When SbNbCl8 (C2/m) is calculated with PBE+D3(BJ), the average DOS within approximately ±0.2 eV of the Fermi level is 0.279 states/eV per atom. We ran LDA on orthorhombic Si2TaTi (Cmmm) and found that its average DOS within approximately ±0.2 eV of the Fermi level is 0.510 states/eV per atom. We ran MS2 on TiV2 (Fd-3m) (-1.5% uniaxial strain along [111]) and found that its average DOS within approximately ±0.2 eV of the Fermi level is 2.663 states/eV per atom. When orthorhombic CrN2Nb (Pmm2) (+1.2% uniaxial strain along [001]) is calculated with PBEsol, the average DOS within approximately ±0.2 eV of the Fermi level is 0.465 states/eV per atom, the average vF is 2.628 10⁵ m/s, the energy difference ΔE with respect to the unstrained lattice is 2.371 meV/atom and the σ (uniaxial, tension positive) is 6.809 GPa. We ran PBE on monoclinic Mo4Ti3 (C2/m) and found that its average DOS within approximately ±0.2 eV of the Fermi level is 1.136 states/eV per atom. When cubic Cd3In (Pm-3m) (on the lattice of NbCd3) is calculated with PBEsol, the average DOS within approximately ±0.2 eV of the Fermi level is 0.284 states/eV per atom, the average vF is 15.38 10⁵ m/s, the polycrystalline shear modulus in the Voigt-Reuss-Hill approximation is 18.08 GPa, the Young's modulus (Voigt–Reuss–Hill average) is 51.68 GPa, the elastic constant C11 is 176.0 GPa and the elastic constant C12 is 94.33 GPa. When tetragonal Fe2PdPt (P4/mmm) (-3% biaxial strain in the (100) plane, other dimensions held) is calculated with r²SCAN, the average DOS within approximately ±0.2 eV of the Fermi level is 0.526 states/eV per atom, the average vF is 4.926 10⁵ m/s, the spin polarization near the Fermi level is -50.40 % and the largest local spin magnetic moment μ_spin is 3.080 μB. We ran r2SCAN+D4 on orthorhombic lanthanum monosilicide (Cmcm) and found that its average DOS within approximately ±0.2 eV of the Fermi level is 0.819 states/eV per atom and its average vF is 3.287 10⁵ m/s. We ran PBE on a 2D sheet of MoNbTe4 (on the lattice of MoReTe4) and found that its average DOS within approximately ±0.2 eV of the Fermi level is 0.786 states/eV per atom. We ran PBEsol on orthorhombic AgAu2Sn (Pmm2) (+2.4% uniaxial strain along [010]) and found that its average DOS within approximately ±0.2 eV of the Fermi level is 0.288 states/eV per atom. We ran r²SCAN on tetragonal AlFeNi2 (P4/mmm) (+3% uniaxial strain along [001]) and found that its average DOS within approximately ±0.2 eV of the Fermi level is 0.562 states/eV per atom, its average vF is 4.092 10⁵ m/s, its spin polarization near the Fermi level is -42.41 % and its largest local spin magnetic moment μ_spin is 3.073 μB. When NiAs-type nickel monoantimonide is calculated with PBE, the average DOS within approximately ±0.2 eV of the Fermi level is 0.549 states/eV per atom and the average vF is 5.902 10⁵ m/s. When cubic BrF6K2Te (Fm-3m) (at 4 GPa) is calculated with LDA, the average DOS within approximately ±0.2 eV of the Fermi level is 0.294 states/eV per atom. We ran LDA on Ag (Fm-3m) and found that its average DOS within approximately ±0.2 eV of the Fermi level is 0.256 states/eV per atom, its average vF is 14.37 10⁵ m/s, its polycrystalline shear modulus in the Voigt-Reuss-Hill approximation is 38.12 GPa, its Young's modulus (Voigt–Reuss–Hill average) is 104.8 GPa, its elastic constant C11 is 165.9 GPa and its elastic constant C12 is 125.5 GPa. Experiment gives it a shear modulus of 28 GPa (approximate), a Young's modulus of 82.7 GPa (fcc), a C11 of 124 GPa (A1, single crystal, 298 K, adiabatic) and a C12 of 93.4 GPa (fcc, 298 K). When rhombohedral Al4Ni3Pt (R3) (on the lattice of PtNi3Ga4) is calculated with PW91, the average DOS within approximately ±0.2 eV of the Fermi level is 0.286 states/eV per atom. When cubic nickel (Fm-3m) is calculated with LDA, the average DOS within approximately ±0.2 eV of the Fermi level is 1.674 states/eV per atom, the average vF is 2.872 10⁵ m/s, the spin polarization near the Fermi level is -79.73 % and the largest local spin magnetic moment μ_spin is 0.636 μB. Measurements on it find an ordered moment of 0.62 μB (for Ni, neutron scattering).